According to DFT-PBEsol, Ag2Al (Pmmn, No. 59) (under biaxial strain of -1.5% in the (001) plane) has a volume of 16 Å³/atom.
According to rVV10, C14H12O8S4 (P-1, No. 2) (uniaxial strain ∥ [001]: +0.5%) (remark: doubtful: the cell isn't fully relaxed) has a volume of 11 Å³/atom. As measured, unstrained C14H12O8S4 (P-1) has a volume of 11.43 Å³/atom (100 K, diffraction).
At the PET-OMAD-S (machine-learned potential) level, Zr2V2Si3 (C2/m, No. 12) shows a volume of 16 Å³/atom.
At the B3LYP level, ordered In0.25Al0.625Ga0.125Te0.5S0.5 (Cm, No. 8) shows a theoretical smallest direct gap of 1.099 eV.
According to DFT-PBEsol, ordered AgCd0.5Zn1.5GaS4 (P1, No. 1) (uniaxial strain ∥ [010]: +1.5%) has a mean electron effective mass of 0.15 m_e.
According to mTASK, mu-Nb7Co6 (uniaxial strain ∥ [11-20]: +1.5%) has a density of states within about 0.4 eV of the Fermi level of 0.947 states/eV per atom.
At the HSE06+D3(BJ) level, HfZr2S2Te4 (Cm, No. 8) (under biaxial strain of -2.4% in the (001) plane) shows a theoretical band gap of 0.0 eV.
At the DFT-r2SCAN level, YAlO3 perovskite (ε_biax = +1% in the (001) plane, all other strains zero) shows a theoretical band gap of 6.3 eV.